DFT results

Hg2Zn3S4Se [R3m, No. 160] by AK13 → directionally averaged hole effective mass (harmonic mean) 0.638 m₀
Ba2CaNbO6 [C2/m, No. 12] by GGA-PBEsol → density of electronic states g(E) within roughly 0.2 eV on either side of the Fermi level 0.959 states/eV per atom, Voigt–Reuss–Hill shear modulus 40.07 GPa, modulus of elasticity (Hill average) 107.4 GPa, Poisson's ratio (Voigt–Reuss–Hill average) 0.340, polycrystalline longitudinal sound velocity 5.441 km/s, polycrystalline transverse sound velocity 2.682 km/s
ZrTaV2Ge2 [P4mm, No. 99] by DFT-LDA → calculated VBM–CBM gap 0.0 eV
Mo3Rh2Pt [P3m1] by GGA-PBEsol → heat of formation 0.0 eV atom⁻¹
LuSbO4 [I41/a, No. 88] by HSE06 hybrid DFT → calculated VBM–CBM gap 4.2 eV
Y2ZnAl6 [C2/m, No. 12] by GGA-PBEsol (remark: doubtful: it relaxed to a cell whose proportions differ from the given one's by over 8%) → compression modulus 82 GPa
BaCaSn2O6 [Imm2, No. 44] by r2SCAN meta-GGA → ρ_calc 6.340 g/cm^3, average nearest-neighbor distance ⟨d_NN⟩ 2.150 angstrom, a 5.776 angstrom, lattice parameter b 8.066 angstrom, lattice constant c 5.743 angstrom, average distance from the Ba site to its 5 nearest neighbors 2.706 angstrom
Sr2AlNbO6 [Fm-3m, No. 225], +1.6% uniaxial strain along [110] by mTASK → calculated VBM–CBM gap 4.1 eV
CdLa2SiO6 [R-3, No. 148] by HSE06 hybrid DFT → lowest optical-branch frequency at the BZ center (negative for an imaginary mode) 94.43 1/cm
Cd3Zn2Al [Cmmm, No. 65] by PET-OMAD-S (machine-learned potential) → heat of formation 0.1 eV atom⁻¹
CsCdTlCl6 [P312, No. 149], -1.5% biaxial strain in the (0001) plane by GGA-PBEsol → static ε_r 7
SBr [Aea2], at 6 GPa by HSE06+D3 → calculated VBM–CBM gap 2.5 eV
SnPbSi [P-3m1, No. 164], on the lattice of SnGeSi by r2SCAN+SOC → density of electronic states g(E) within roughly 0.2 eV on either side of the Fermi level 0.301 states/eV per atom
half-Heusler MgCuSb by DFT-LDA → volume 19 Å³/atom; vs observed: volume 19.55 Å³/atom (diffraction)
TaCu [P4/nmm, No. 129] by DFT-LDA (remark: without LO-TO splitting) → maximum zone-center phonon frequency (no LO-TO splitting) 207 1/cm
Cr2Ru [Fd-3m, No. 227] by HSE06 hybrid DFT → volume 12 Å³/atom
Mg3ZnO [Pm-3m, No. 221] by SevenNet-0 (machine-learned potential) → compression modulus 61 GPa
Y3Ru2Ni [P4/mmm, No. 123] by r2SCAN+rVV10 → density of electronic states g(E) within roughly 0.2 eV on either side of the Fermi level 0.366 states/eV per atom
SnGe3Si6 [R3m], +2.4% biaxial strain in the (0001) plane by r2SCAN0 → calculated VBM–CBM gap 1.4 eV
Si5Ge3Sn2 [R3m], at 2 GPa by r2SCAN+rVV10+SOC → density of electronic states g(E) within roughly 0.2 eV on either side of the Fermi level 0.061 states/eV per atom
GaSb [R-3m, No. 166], -2% uniaxial strain along [0001] by r2SCAN meta-GGA → strain energy per atom 3.730 meV per atom, uniaxial normal stress (compression negative) -2.055 GPa
Mo3Pt [P2/m, No. 10] by r2SCAN meta-GGA → density of electronic states g(E) within roughly 0.4 eV on either side of the Fermi level 0.799 states/eV per atom
Sc2InN3 [P-3m1, No. 164] by DD-PBE0 → calculated lowest direct bandgap 2.867 eV
ZrSn5O3 [P31m, No. 157] by GGA-PBEsol → calculated VBM–CBM gap 0.0 eV
TiRuRhMg [F-43m, No. 216] by PET-MAD-S 1.6 (machine-learned potential) → volume 14 Å³/atom
Co5PtCu6 [P-62m] by GGA-PBEsol → compression modulus 197 GPa
TiRhZn [C2/c, No. 15] by vdW-DF-C09 (remark: doubtful: it includes the strain energy of another functional's geometry) → heat of formation -0.6 eV atom⁻¹
Ca2IrNi [R3m, No. 160], on the lattice of Sr2IrNi by optB88-vdW → density of electronic states g(E) within roughly 0.2 eV on either side of the Fermi level 0.848 states/eV per atom, average Fermi velocity 2.572 10⁵ m/s
HfZr2PbO8 [I-42m, No. 121], at 2.5 GPa by GGA-PBEsol → lowest optical-branch frequency at the BZ center (negative for an imaginary mode) 57.26 1/cm, direction-averaged optical dielectric constant 6.060, directionally averaged long-wavelength refractive index 2.462, birefringence (n_e − n_o) -0.157
Ta4Mo [C2/m, No. 12] by HSE06 hybrid DFT → calculated VBM–CBM gap 0.0 eV
SnSe2 [I4/mcm, No. 140] by r2SCAN meta-GGA → lowest optical-branch frequency at the BZ center (negative for an imaginary mode) -52.52 1/cm
Sr3Al2O6 [I4/mmm, No. 139], +1.6% biaxial strain in the (001) plane, other dimensions held by HSE06 hybrid DFT → calculated lowest direct bandgap 3.971 eV; vs observed: unstrained Sr3Al2O6 (Pa-3): band gap 6.3 eV